Computed values

[PBE0] Ba2BiInS5 (Cmc21): computed bandgap = 2.99 eV; vs experimental value: band gap = 1.55 eV
[rev-vdW-DF2] zircon erbium vanadate: elastic tensor component C33 = 315 GPa, elastic tensor component C44 = 47.5 GPa, elastic tensor component C66 = 19.6 GPa; vs experimental value: C33 = 313 GPa (Brillouin scattering), C44 = 50.1 GPa (Brillouin scattering), C66 = 17.7 GPa (Brillouin scattering)
[LAK] KBaB5O9 (P21/c): average volume per atom = 12.4 A^3/atom; vs experimental value: volume = 12.29 Å³/atom (296 K, diffraction)
[SCAN] Ba2B6O9(OH)4 (P21): heat of formation = -2.46 eV/atom